Simulation summary

PBE+U run on Gd2PdGa10 (I4/mmm) finished: unit-cell parameter a = 4.399 Å, unit-cell edge length c = 26.38 Å
PET-MAD-S 1.6 (machine-learned potential) run on rhombohedral InGaSbBi (R3m), biaxial ε∥ = +1.5%, (10-10) plane finished: strain energy per atom = 3.452 meV atom⁻¹, mean biaxial stress (tension positive) = 1.090 GPa
r2SCAN run on hexagonal ZnSnN2 (P-6m2) finished: DOS near EF (about ±0.2 eV) = 0.192 states/eV per atom
PBE run on hexagonal KGeAsI2 (P-6m2), at 1.5 GPa finished: unit-cell parameter a = 4.478 Å, unit-cell edge length c = 10.17 Å, theoretical density = 4.140 g/cm^3, average distance from each atom to its closest neighbor = 2.877 Å, average distance from the I site to its first coordination shell = 2.923 Å
AM05 run on rock-salt HfC finished: bulk modulus K = 258 GPa [measured: bulk modulus 243 GPa (rock salt, single crystal, from measured single-crystal elastic constants)]
PBE run on monoclinic Y2GeSiO7 (Pm), (001)-plane biaxial strain: +2%, cell clamped out of plane finished: strain energy per atom = 7.593 meV atom⁻¹, mean biaxial stress (tension positive) = 4.368 GPa
PBE+D4 run on GaAl2As3 (P3m1) finished: atomic volume = 22.9 Å³ per atom
r2SCAN run on monoclinic Au2InGaO4 (C2/m), under uniaxial strain of -1% in the [001] direction finished: atomic volume = 13.3 Å³ per atom
revPBE run on HfSe2, 2D sheet finished: theoretical energy band gap = 0.88 eV
EAM (force field) run on hexagonal TaWCo6 (P-6m2), -3% axial strain along [0001] at fixed cross-section finished: strain energy per atom = 13.12 meV atom⁻¹, uniaxial stress σ (positive in tension) = -11.90 GPa
r2SCAN run on tetragonal Hf2CN (P4/mmm) finished: theoretical energy band gap = 0.00 eV
r2SCAN run on rhombohedral Bi2RuFeO6 (R3), biaxial ε∥ = +1%, (0001) plane finished: spin polarization ratio near the Fermi energy = 2.02 %, largest local magnetic moment (spin contribution) = 3.928 Bohr magnetons
PBEsol run on cubic Mo4GaSe8 finished: unit-cell parameter a = 10.12 Å, theoretical density = 6.957 g/cm^3, average distance from each atom to its closest neighbor = 2.438 Å, minimum distance from Mo to its nearest neighbors = 2.455 Å, maximum distance from Mo to its first-shell neighbors = 2.871 Å [measured: a = 10.16 Å (diffraction)]
MACE-MPA-0 (machine-learned potential) run on hexagonal RbLiSO4 (P63) finished: formation energy = -2.06 eV atom⁻¹
r2SCAN+D3(BJ) run on orthorhombic AgNO2 (Imm2), under uniaxial strain of -1.2% in the [100] direction finished: electron band mass = 1.61 m_e
LDA run on Ge5Si (Imm2), -0.75% biaxial strain in the (001) plane (remark: without LO-TO splitting) finished: maximum zone-center phonon frequency (no LO-TO splitting) = 401 cm⁻¹
MACE-MPA-0 (machine-learned potential) run on rhombohedral NiAl5 (R-3c) (remark: without LO-TO splitting) finished: maximum zone-center phonon frequency (no LO-TO splitting) = 341 cm⁻¹
CHGNet 0.3.0 (machine-learned potential) run on rutile-type CoF2 finished: second-order elastic constant C44 = 21.26 GPa, Poisson's ratio νH in the Hill approximation = 0.368 [measured: Poisson's ratio 0.347 (rutile, 298 K, Hill average from single-crystal elastic constants, ultrasonic pulse)]
r2SCAN run on cubic MnCo3 (Pm-3m) finished: atomic volume = 11.7 Å³ per atom
vdW-DF-cx run on rhombohedral ordered ZnS0.5Te0.5 (R3m) finished: lowest ω_opt(Γ) (< 0 if imaginary) = 45.20 cm⁻¹
PBE run on cubic MnPt2Al (Fm-3m) finished: DOS near EF (about ±0.2 eV) = 0.472 states/eV per atom, avg. Fermi velocity vF = 6.736 10⁵ m/s, spin polarization ratio near the Fermi energy = -16.68 %, largest local magnetic moment (spin contribution) = 3.715 Bohr magnetons
PET-OMAD-S (machine-learned potential) run on trigonal CdZnSSe (P3m1) (remark: without LO-TO splitting) finished: maximum zone-center phonon frequency (no LO-TO splitting) = 275 cm⁻¹
PBE run on trigonal WNb2C3 (P-3m1), at 10 GPa finished: unit-cell parameter a = 3.114 Å, unit-cell edge length c = 7.624 Å, theoretical density = 10.52 g/cm^3, average distance from each atom to its closest neighbor = 2.191 Å, minimum distance from Nb to its nearest neighbors = 2.207 Å, maximum distance from Nb to its first-shell neighbors = 2.223 Å
r2SCAN run on rhombohedral GdYBi2 (R-3m) finished: total magnetic moment per atom = 1.75 Bohr magnetons per atom
SevenNet-l3i5 (machine-learned potential) run on tetragonal Co3Pt2Ni3 (P-4m2), biaxial ε∥ = +1.6%, (001) plane finished: atomic volume = 12.3 Å³ per atom
PET-OMat-S (machine-learned potential) run on α-WO3 (P4/nmm), biaxial ε∥ = +0.75%, (001) plane (remark: doubtful) finished: lowest ω_opt(Γ) (< 0 if imaginary) = -60.71 cm⁻¹
PBEsol run on tetragonal La2LuFeO6 (P4/mmm), at 5 GPa finished: unit-cell parameter a = 4.032 Å, unit-cell edge length c = 7.732 Å, theoretical density = 7.989 g/cm^3, average distance from each atom to its closest neighbor = 2.083 Å, mean distance d_avg of the 6 nearest atoms from the Lu site = 2.038 Å
PET-OMat-S (machine-learned potential) run on B3AlN2P2 (P3m1) finished: VRH shear modulus G = 97.78 GPa, isotropic Young's modulus in the Voigt–Reuss–Hill (VRH) scheme = 246.6 GPa, second-order elastic constant C11 = 317.5 GPa, second-order elastic constant C12 = 115.2 GPa, second-order elastic constant C13 = 60.17 GPa, second-order elastic constant C33 = 444.5 GPa
rigid-ion Morse (force field) run on rhombohedral ordered Mg0.5Zn0.5O (R3m), biaxial ε∥ = +1.5%, (0001) plane finished: strain energy per atom = 3.818 meV atom⁻¹, mean biaxial stress (tension positive) = 3.387 GPa
r2SCAN run on cubic Rb3Bi (Fm-3m), +1.5% axial strain along [111] at fixed cross-section finished: average distance from each atom to its closest neighbor = 3.903 Å, minimum distance from Bi to its nearest neighbors = 3.902 Å, maximum distance from Bi to its first-shell neighbors = 3.962 Å
MACE-MPA-0 (machine-learned potential) run on Cd2MgZnS4 (P2221) finished: formation energy = -0.88 eV atom⁻¹
PBEsol run on wurtzite BAs finished: ε(0) = 9.8